DFT results

compound & case & theory & calculated largest energy gap near the Fermi level [eV] & calculated HOMO-LUMO gap [eV] & measured \\
\hline
chalcopyrite ZnGeAs₂ & Ag(Ge) center, on 1 of 8 sublattice sites & r²SCAN+rVV10 & 0.246 & 0.000 & undoped ZnGeAs2 (chalcopyrite, I-42d): band gap = 1.15 eV (300 K) \\
β-TeO₃ & - & RS-DDH & 3.435 & 3.435 & band gap = 3.1 eV (reanalysis of a published diffuse reflectance spectrum) \\